First-principles data

* Pd5Al (Pmmn): EAM (force field) (remark: without LO-TO splitting) top optical phonon 280 cm⁻¹
* Hg2Cd6S7Se (#156): SevenNet-0 (machine-learned potential) (remark: without LO-TO splitting) top optical phonon 272 cm⁻¹
* VAu6Ni (#123): r2SCAN calculated band gap 0.0 eV
* SmCuO3 (#221): PBEsol lattice constant a 3.770 Å, density 8.117 g/cm³, mean distance to the nearest neighbour 2.041 Å
* SrCoAl2 (#63): PBEsol density of states within about 0.2 eV of the Fermi level 0.658 states/eV per atom, shear modulus (Hill average) 38.38 GPa, Young's modulus (Hill average) 94.54 GPa, Poisson's ratio (Hill average) 0.232, longitudinal speed of sound in a polycrystal 5.153 km/s, transverse speed of sound in a polycrystal 3.046 km/s
* ordered AlP0.2Sb0.8 (#82), under an applied pressure of 3 GPa: TASK hole mass (harmonic mean over directions) 0.296 m_e
* C2H6Cl5TaTe (#36), under an applied pressure of 4 GPa: MACE-MPA-0+D3(BJ) (machine-learned potential) volume 15 Å³ per atom [measured: C2H6Cl5TaTe (Cmc21) at ambient pressure: volume 17.25 Å³/atom (100 K, diffraction)]
* Pb3Cd2Se5 (#166), +1% strain applied along the [11-20] axis: r2SCAN volume 27 Å³ per atom